{"formula": "monoclinic RbScSnO4", "sg": "Pm", "xc": "G0W0 with spin-orbit coupling", "computed bandgap [eV]": 5.21}
{"formula": "trigonal ordered Ga0.5Al0.5N", "sg": "P3m1", "xc": "hybrid DFT (HSE06)", "computed bandgap [eV]": 4.25}
{"formula": "orthorhombic SrNb2O6", "sg": "Pbcn", "xc": "HSEsol", "computed bandgap [eV]": 5.41, "observed": "SrNb2O6 (P21/c): band gap 4.18 eV (powder, UV-vis diffuse reflectance absorption edge)"}
{"formula": "tetragonal Gd2Si2O7", "sg": "P41212", "xc": "DFT (r2SCAN)", "computed bandgap [eV]": 5.00}
{"formula": "cubic MnRhPo", "sg": "F-43m", "xc": "DFT (r2SCAN)", "computed bandgap [eV]": 0.00}
{"formula": "stannite Cu2HgSnSe4", "sg": "I-42m", "xc": "hybrid DFT (HSE06)", "computed bandgap [eV]": 0.30, "observed": "band gap 0.17 eV (stannite, 300 K, direct)"}
{"formula": "rhombohedral LuAlO3", "sg": "R3c", "xc": "G0W0 with spin-orbit coupling", "computed bandgap [eV]": 7.89}
{"formula": "monoclinic ordered GaSb0.25As0.25P0.5", "sg": "Pc", "xc": "hybrid DFT (HSE06)", "computed bandgap [eV]": 1.51}
{"formula": "Na2Mo6Se3S3", "sg": "P-3", "xc": "hybrid DFT (HSE06)", "computed bandgap [eV]": 0.33}
{"formula": "rhombohedral KZr10O2N9", "sg": "R-3m", "xc": "DFT (r2SCAN)", "computed bandgap [eV]": 0.00}
{"formula": "monoclinic Cu3PSe3S", "sg": "Cm", "xc": "an optimally tuned hybrid with spin-orbit coupling", "computed bandgap [eV]": 1.10}
{"formula": "tetragonal LiMg2AlTe4", "sg": "I-4", "xc": "hybrid DFT (HSE06)", "computed bandgap [eV]": 3.01}
{"formula": "BeWN2", "sg": "P63mc", "xc": "hybrid DFT (HSE06)", "computed bandgap [eV]": 1.90}
{"formula": "AgNiAlCl6", "sg": "R3", "xc": "DFT (r2SCAN)", "computed bandgap [eV]": 1.96}
{"formula": "triclinic Cs24Sn7P2Te23", "sg": "P1", "xc": "HSEsol", "computed bandgap [eV]": 1.05}
{"formula": "tetragonal LiSi2BO6", "sg": "I-42d", "xc": "TASK", "computed bandgap [eV]": 8.94}
{"formula": "orthorhombic Li4ZnTeO6", "sg": "Fddd", "xc": "hybrid DFT (HSE06)", "computed bandgap [eV]": 4.40}
{"formula": "tetragonal Ca2CuAlO3S", "sg": "P4/nmm", "xc": "an optimally tuned hybrid with spin-orbit coupling", "computed bandgap [eV]": 3.82}
{"formula": "tetragonal CaHg2Te", "sg": "P4/mmm", "xc": "r²SCAN+rVV10", "computed bandgap [eV]": 0.00}
{"formula": "triclinic Na2AgAl13Te20", "sg": "P1", "xc": "DD-RSH-CAM with spin-orbit coupling", "computed bandgap [eV]": 2.10}
{"formula": "CaScBO4", "sg": "Pnma", "xc": "DFT (r2SCAN)", "computed bandgap [eV]": 4.69}
{"formula": "Ag5Cl", "sg": "P-3m1", "xc": "DFT (r2SCAN)", "computed bandgap [eV]": 0.00}
{"formula": "orthorhombic Mg2TaN3", "sg": "Fddd", "xc": "DD-r²SCANH with spin-orbit coupling", "computed bandgap [eV]": 2.35}
{"formula": "trigonal SrCa2O3", "sg": "P-3m1", "case": "start: r²SCAN", "xc": "GW (G0W0 from r²SCAN)", "computed bandgap [eV]": 6.01}
{"formula": "Li7BiSe2", "sg": "Ibam", "xc": "r²SCANh", "computed bandgap [eV]": 2.10}
{"formula": "orthorhombic ZnBeTe2", "sg": "Pna21", "xc": "DFT (r2SCAN)", "computed bandgap [eV]": 2.35}
{"formula": "cubic TiPd12", "sg": "Im-3", "xc": "DFT (r2SCAN)", "computed bandgap [eV]": 0.00}
{"formula": "trigonal BiCdSbO6", "sg": "P312", "xc": "hybrid DFT (HSE06)", "computed bandgap [eV]": 2.21}
{"formula": "tetragonal NaY2TiO5Cl", "sg": "P4/nmm", "xc": "hybrid DFT (HSE06)", "computed bandgap [eV]": 3.67}
{"formula": "hexagonal BPH", "sg": "P63mc", "xc": "hybrid DFT (HSE06)", "computed bandgap [eV]": 3.04}
{"formula": "orthorhombic Ti4W6O25", "sg": "Cmc21", "xc": "r²SCAN+U", "computed bandgap [eV]": 0.99}
{"formula": "BaAu2O4", "sg": "I41/a", "xc": "DD-r²SCANH with spin-orbit coupling", "computed bandgap [eV]": 3.25}